Simulation summary

Formula & Space group & Case & experiment & Theory & Bulk modulus B$_0$ [GPa] \\
\hline
CaCl2-type Br$_2$Ca & - & - & - & PET-OMAD-S (machine-learned potential) & 20 \\
CdZnS2 & R3m & - & - & PET-OMAD-S (machine-learned potential) & 66 \\
Ge$_2$PbSi & No. 115 & - & - & PBEsol & 56 \\
Al$_2$As$_2$InP & No. 119 & - & - & PBEsol & 71 \\
rocksalt PSc & - & - & - & PBEsol & 105 \\
zincblende BeS & No. 216 & - & bulk modulus = 105 GPa & PBEsol & 97 \\
L10 TiGa & P4/mmm & - & - & PBEsol & 129 \\
ordered Sn$_{0.5}$Ge$_{0.25}$Si$_{0.25}$ & No. 115 & +1% uniaxial strain along [001] & - & PBEsol & 55 \\
HfS$_4$Sn & No. 82 & - & - & PET-OMAD-S (machine-learned potential) & 12 \\
rocksalt HLi & - & - & bulk modulus = 32.35 GPa (298 K, adiabatic) & PET-OMAD-S (machine-learned potential) & 37 \\
B1 CaO & - & at 12 GPa & CaO (lime, Fm-3m) at ambient pressure: bulk modulus = 114.7 GPa (298 K, adiabatic, from single-crystal constants) & LDA & 181 \\
C49 Si$_2$Ti & No. 63 & - & Si2Ti (Fddd): bulk modulus = 148.9 GPa (single crystal, Hill average of Nakamura's measured elastic constants) & PBEsol & 141 \\
Ge$_2$Si$_2$TaW & No. 123 & - & - & PBEsol & 195 \\
fluorite-type H$_2$Lu & - & - & - & PBEsol & 98 \\
HfN$_3$Zr$_2$ & No. 139 & - & - & PET-OMAD-S (machine-learned potential) & 254 \\
Cu$_2$HfIn & No. 225 & - & - & LDA & 151 \\
AlAs$_3$B$_2$ & No. 119 & - & - & PET-MAD-S 1.6 (machine-learned potential) & 99 \\
Hg$_2$S$_3$Zn & No. 156 & - & - & SevenNet-0 (machine-learned potential) & 51 \\
Ba$_3$Li & No. 225 & - & - & PBEsol & 6 \\
AuPd2InSn2 & P-3m1 & - & - & PBEsol & 83 \\
B$_4$PSb$_3$ & No. 215 & - & - & PET-OMAD-S (machine-learned potential) & 115 \\
ordered Hf$_{0.5}$Ti$_{1.5}$N & No. 38 & - & - & r2SCAN & 211 \\
C$_3$NbW$_2$ & No. 187 & - & - & PBEsol & 363 \\
Ga$_3$Ta & No. 139 & - & - & r2SCAN & 142 \\